First-principles data

We ran DFT-PBE on hexagonal YTaFe4 (No. 187) (ferromagnetically ordered) and found that its ΔEf is -0.1 eV atom⁻¹. When tetragonal SrCaZr2O6 (No. 123) is calculated with TPSS (remark: doubtful: it includes the strain energy of another functional's geometry), the ΔEf is -3.3 eV atom⁻¹. When Pb2ZnS3 (P3m1) is calculated with DFT-PBE, the ΔEf is -0.5 eV atom⁻¹. When K5LiF6 (P-3m1) is calculated with DFT-PBEsol (remark: doubtful: it includes the strain energy of another functional's geometry), the ΔEf is -2.7 eV atom⁻¹. When hexagonal Ti2NI (No. 187) is calculated with DFT-PBE, the ΔEf is -0.5 eV atom⁻¹. As measured, YTaO4 (M' monoclinic, P2/c) has a formation enthalpy of -2067 kJ/mol (powder, 298 K, oxide melt solution calorimetry with literature oxide enthalpies). When YTaO4 (P-4m2) is calculated with DFT-PBEsol, the ΔEf is -3.4 eV atom⁻¹. When TiMoS2Se2 (P3m1) is calculated with DFT-PBEsol (remark: doubtful: it includes the strain energy of another functional's geometry), the ΔEf is -1.1 eV atom⁻¹. We ran optB86b-vdW on TiNiTl (P-62m) (remark: doubtful: it includes the strain energy of another functional's geometry) and found that its ΔEf is 0.0 eV atom⁻¹. We ran DFT (LDA) on NbNiSi (F-43m) and found that its ΔEf is -0.4 eV atom⁻¹. In experiments on MgO (Fm-3m), the formation enthalpy is -603 kJ/mol (from combustion enthalpy of the element). When MgO (Pm-3n) is calculated with DFT (LDA), the ΔEf is -2.8 eV atom⁻¹. We ran PET-OMat-S (machine-learned potential) on orthorhombic ZnGa4 (No. 68) and found that its ΔEf is 0.0 eV atom⁻¹. When CaPbZrTiO6 (Pmm2) is calculated with DFT-r2SCAN (remark: doubtful: it includes the strain energy of another functional's geometry), the ΔEf is -3.1 eV atom⁻¹. When monoclinic CuAlCl2Br2 (No. 8) is calculated with DFT (LDA), the ΔEf is -1.2 eV atom⁻¹. When Ti2TaCo3 (Cm) is calculated with PET-OMat-S (machine-learned potential), the ΔEf is -0.2 eV atom⁻¹. When orthorhombic Au4NiIn2Sn (No. 25) is calculated with DFT-PBEsol, the ΔEf is 0.0 eV atom⁻¹. We ran DFT-PBEsol on trigonal V2HfCN2 (No. 156) (remark: doubtful: it includes the strain energy of another functional's geometry) and found that its ΔEf is -1.1 eV atom⁻¹. We ran PET-OMAD-S (machine-learned potential) on rhombohedral Sc3Al2GaN6 (No. 146) and found that its ΔEf is -1.4 eV atom⁻¹. When orthorhombic Lu2Co2Al (No. 43) is calculated with DFT-PBE, the ΔEf is -0.4 eV atom⁻¹. When orthorhombic ZrNbTi2Si4 (No. 47) is calculated with BLYP (remark: doubtful: it includes the strain energy of another functional's geometry), the ΔEf is -0.2 eV atom⁻¹. We ran DFT-PBE on orthorhombic InGaAsBi (No. 25) (remark: doubtful: it includes the strain energy of another functional's geometry) and found that its ΔEf is -0.1 eV atom⁻¹. We ran MACE-MPA-0 (machine-learned potential) on rhombohedral ordered Al1.5Ga0.5O3 (No. 148) (R-3 ordering, 50% unlike pairs) and found that its ΔEf is -2.9 eV atom⁻¹. We ran DFT-PBEsol on monoclinic RuCoB2 (No. 11) and found that its ΔEf is -0.3 eV atom⁻¹. We ran DFT-PBEsol on rhombohedral Ge3Hf3N8 (No. 166) and found that its ΔEf is -0.8 eV atom⁻¹. We ran DFT-PBE on orthorhombic TaVSe5 (No. 65) and found that its ΔEf is -0.2 eV atom⁻¹. When tetragonal MgPbO2 (No. 129) is calculated with DFT-PBE (remark: doubtful: it includes the strain energy of another functional's geometry), the ΔEf is -1.6 eV atom⁻¹. We ran DFT-PBE on orthorhombic SrTb2Fe6As6 (No. 71) and found that its ΔEf is -0.6 eV atom⁻¹. We ran SevenNet-l3i5 (machine-learned potential) on monoclinic HfSnO4 (No. 11) and found that its ΔEf is -2.5 eV atom⁻¹. When HfVNb2N4 (P2/m) is calculated with DFT-PBEsol, the ΔEf is -1.4 eV atom⁻¹. When tetragonal HoMn9Ge2 (No. 141) is calculated with DFT-PBE, the ΔEf is 0.0 eV atom⁻¹. We ran DFT-PBEsol on cubic CaSrTi2O6 (No. 225) and found that its ΔEf is -3.2 eV atom⁻¹. Measurements on CoSi (FeSi type, P213) find a formation enthalpy of -0.52 eV/atom. We ran DFT-PBE on cubic CoSi (No. 225) and found that its ΔEf is 0.1 eV atom⁻¹. When tetragonal SiIn (No. 119) is calculated with DFT-PBE, the ΔEf is 0.4 eV atom⁻¹.